DFT results

PBEsol rigid separation run on TaC–HfO2–SiO2 heterostructure with 2.1 nm of HfO2, 0.5 nm of SiO2, an oxygen plane hosting 3 N and a contact plane hosting 3 Ru finished: work of separation = 6.09 J/m²
r2SCAN+rVV10 run on Cs3(HF2)2I (Amm2), no spin finished: volume = 23.4 Å³/atom
r²SCAN run on trigonal ThCu2P2 (P-3m1, No. 164) finished: formation energy = -0.88 eV/atom
PBE run on B1 lanthanum monosulfide finished: volume = 25.4 Å³/atom; vs lab value: volume 24.24 Å³/atom (diffraction)
r2SCAN run on cubic GaN, doped with 10^16.5 cm⁻³ Mg, grown at 1400 °C with anion share 1 and 10^−1 bar of hydrogen, annealed at 800 °C (remark: hydrogen from H2 or its compound with the anion, whichever gives it the lower chemical potential) finished: Fermi level at 300 K = 0.211 eV
PBEsol run on trigonal Ta2Sn2C (P-3m1, No. 164) finished: volume = 18.1 Å³/atom
RPBE run on orthorhombic Pt2B (Pnnm, No. 58), (110) surface finished: adsorption energy of CH3 by RPBE = 0.42 eV
r²SCAN run on tetragonal Hf2Pd (I4/mmm, No. 139) finished: volume = 19.3 Å³/atom; vs lab value: volume 19.48 Å³/atom (diffraction)
a learned potential, which relaxed it where DFT didn't run on ScGeTaO6 (P312) finished: volume, as a learned potential alone relaxes it = 10.97 Å³ per atom, formation energy, as a learned potential alone relaxes it = -2.924 eV per atom, energy above rivals, as a learned potential alone relaxes it = 103 meV per atom
r²SCAN run on orthorhombic LiCl·H2O (Imma, No. 74) finished: net magnetic moment = 0.00 μB/atom
r²SCAN run on rhombohedral LaGdAl2O6 (R32, No. 155) finished: density = 6.97 g/cm³, energy above competing phases = 16 meV/atom, cohesive energy = 6.80 eV/atom
r²SCAN run on TlCuSb2Se4 (R3m) finished: formation energy = -0.28 eV/atom